Simulation summary

* Ta7Al (#65): DFT (PBEsol) V/N 17.4 Å³/atom
* Ta3Mo2WB6 (C2): DFT (LDA) V/N 10.4 Å³/atom
* BaSe2S (P-421m), -3% uniaxial strain along [100]: hybrid DFT (HSE06) V/N 27.9 Å³/atom
* Al5P4Sb (I-4), -4.5% biaxial strain in the (001) plane: TPSS V/N 21.1 Å³/atom
* V2MoZn (#71): MACE-MPA-0 (machine-learned potential) V/N 13.8 Å³/atom
* Ba6SeSTe4 (C2/m): DFT (PBEsol) V/N 38.8 Å³/atom
* LaMg (Cmcm): DFT (PBEsol) V/N 29.6 Å³/atom [lab value: LaMg (Pm-3m): volume 31.05 Å³/atom (diffraction)]
* K2HgTe (Fm-3m): rMS-RPBEl V/N 39.9 Å³/atom
* AgCoP (F-43m): DFT (PBEsol) V/N 14.2 Å³/atom
* RbMgBi (#129), biaxial ε_∥ = -2.25%, (110) plane: DFT (PBEsol) V/N 33.9 Å³/atom
* Fe9Sn2Si (#71): DFT (PBEsol) V/N 12.2 Å³/atom
* Pd4Te (#114): PET-MAD-S 1.6 (machine-learned potential) V/N 17.1 Å³/atom